{"compound": "TiO2-II(100)", "system": "6.8 Å film", "method": "HSEsol", "calculated band gap [eV]": 4.05, "experiment": "TiO2 (Pbcn): band gap = 3.18 eV (powder, nanostructure, valence-loss EELS and UV-VIS diffuse reflectance)"}
{"compound": "PbSeO3", "space_group": "P2_1/m, #11", "system": "ultrathin sheet, 2 layers", "method": "DFT (LDA)", "calculated band gap [eV]": 2.99, "experiment": "bulk PbSeO3 (P21/m): band gap = 3.17 eV"}
{"compound": "SnPtSSe3", "space_group": "C2/m", "system": "sheet, 2 layers", "method": "DFT-PBE", "calculated band gap [eV]": 0.50}
{"compound": "GaBAl2N4", "space_group": "Pm, #6", "method": "GW (G₀W₀@PBE)", "calculated band gap [eV]": 5.25}